Simulation summary

Within HSE, rhombohedral Cd7 S3 Te4 (space group R3m) is found to have a calculated direct band gap of 0.876 eV. Within M08-SO, rhombohedral C4 F6 (space group R-3m) (pressure: 3 GPa) is found to have a calculated direct band gap of 10.72 eV. V2MoO8 (space group Cmm2) (-1.5% uniaxial strain along [100]) was studied in r²SCAN, where its calculated direct band gap equals 1.668 eV. Within HSE, tetragonal barium hafnium sulfide (Ba3Hf2S7) (space group I4/mmm) is found to have a calculated direct band gap of 1.807 eV and a hole effective mass mh* harmonically averaged over directions of 0.767 m_e. monoclinic Ge2 K2 Pb1 Te4 (space group C2/m) was studied in HSE, where its calculated direct band gap equals 1.366 eV. Within HSE06+D3(BJ), C18Br6 (space group Fdd2) (at 3 GPa) is found to have a calculated direct band gap of 1.985 eV. Within GW (G0W0 from HSE06), CuAu-ordered CuInS2 (space group P-4m2) (+0.8% equibiaxial strain in (001)) is found to have a calculated direct band gap of 0.978 eV and a median optical excitation energy of 5.583 eV. When unstrained CuInS2 (chalcopyrite, I-42d) is measured, the band gap is 1.55 eV (single crystal, optical absorption). Within evGW0@r2SCAN, MgBeZn4S6 (space group Cm) (+2% uniaxial strain along [100], other dimensions held) is found to have a calculated direct band gap of 4.326 eV. monoclinic C4H4N8O2 (space group P2_1/c) (pressure: 1.5 GPa) was studied in HSE06+D3(BJ), where its calculated direct band gap equals 3.548 eV. 21R-SiC (pressure: 6 GPa) was studied in revTPSS, where its calculated direct band gap equals 2.787 eV. Measurements on SiC (3C, F-43m) at ambient pressure find a smallest direct gap of 6.0 eV (298 K). wurtzite InSb was studied in HSE12s, where its calculated direct band gap equals 0.403 eV. Experimentally, InSb (sphalerite, F-43m) has a band gap of 0.18 eV (at Γ). rhombohedral strontium vanadium oxide (Sr3V2O8) (space group R-3m) (+3% equibiaxial strain in (0001)) was studied in r2SCAN-L, where its calculated direct band gap equals 3.939 eV. Measurements on unstrained Sr3V2O8 (rhombohedral, R-3m) find an optical gap of 3.85 eV (fundamental absorption boundary, optical absorption). Ti3PtS8 (space group P-3m1) was studied in vdW-DF-cx (remark: doubtful: the gap is so narrow that the bands may be crossed or inverted), where its calculated direct band gap equals 0.443 eV. Within DD-r2SCANH, trigonal O6 Sr1 Te1 Zr1 (space group P312) (pressure: 6 GPa) is found to have a calculated direct band gap of 6.108 eV and a median optical excitation energy of 12.84 eV. triclinic ordered ZrS0.5Se1.5 (space group P-1) (using the Sn2SSe3 cell parameters) was studied in vdW-DF2, where its calculated direct band gap equals 0.546 eV. tetragonal magnesium mercury zinc telluride (Mg2HgZn2Te5) (space group I-4m2) was studied in GW (G0W0 from r2SCAN), where its calculated direct band gap equals 2.145 eV. orthorhombic Ge2 N2 O1 (space group Cmc2_1) was studied in rMGGAC, where its calculated direct band gap equals 4.038 eV. Within GW (G0W0 from PBE), tetragonal ordered Mg0.2Cd0.8Se (space group I-4) is found to have a calculated direct band gap of 1.894 eV. orthorhombic cesium rubidium cadmium fluoride (CsRb2CdF5) (space group Immm) (-1.5% equibiaxial strain in (100)) was studied in HSE, where its calculated direct band gap equals 6.463 eV, its strain energy equals 2.557 meV per atom and its mean biaxial stress (tension positive) equals -1.127 GPa. Within LDA, triclinic mercury gallium chloride (HgGaCl4) (space group P-1) (-1.2% [100] uniaxial strain) is found to have a calculated direct band gap of 2.660 eV. monoclinic Ge1 Mg1 O3 (space group P2_1/m) (pressure: 3 GPa) was studied in rev-vdW-DF2, where its calculated direct band gap equals 3.142 eV. When Ge1 Mg1 O3 (Pbca) at ambient pressure is measured, the optical gap is 5.68 eV (polycrystal, 295 K, diffuse reflectance). Within r2SCAN+D3(BJ), monoclinic C5H6N4S (space group P2_1) is found to have a calculated direct band gap of 1.438 eV. Within LDA, triclinic C6H2B2Cl2Se4 (space group P-1) (-2% equibiaxial strain in (001)) is found to have a calculated direct band gap of 2.953 eV. cubic magnesium ruthenium hydride (Mg2RuH6) (space group Fm-3m) (-2% [111] uniaxial strain) was studied in HSE, where its calculated direct band gap equals 4.568 eV, its strain energy equals 1.515 meV per atom and its axial stress under uniaxial loading (tensile positive) equals -2.900 GPa. cubic rubidium potassium zinc telluride (RbKZnTe) (space group F-43m) (using the RbKHgTe cell parameters) was studied in GGA-PBEsol, where its calculated direct band gap equals 1.690 eV. hexagonal As1 Ba1 Ca1 H1 (space group P6_3mc) was studied in DD-RSH-CAM, where its calculated direct band gap equals 2.703 eV. In3AlP2As2 (space group Cmm2) was studied in QSGW, where its calculated direct band gap equals 1.659 eV. C15H10O2 (space group P-1) (at 1.5 GPa) was studied in rev-vdW-DF2, where its calculated direct band gap equals 1.685 eV. triclinic aluminum indium selenide (AlIn2Se3) (space group P1) (ε = +3.6% along [010], all other strain components zero) was studied in GW (G0W0 from r2SCAN), where its calculated direct band gap equals 1.813 eV. Within HSEsol, Ag2In2STe3 (space group C2) is found to have a calculated direct band gap of 0.950 eV. monoclinic S4 Se1 Zr1 (space group P2/m) was studied in r²SCAN, where its calculated direct band gap equals 1.287 eV. Within HSE, Ag2InCl5 (space group Cmcm) is found to have a calculated direct band gap of 3.113 eV.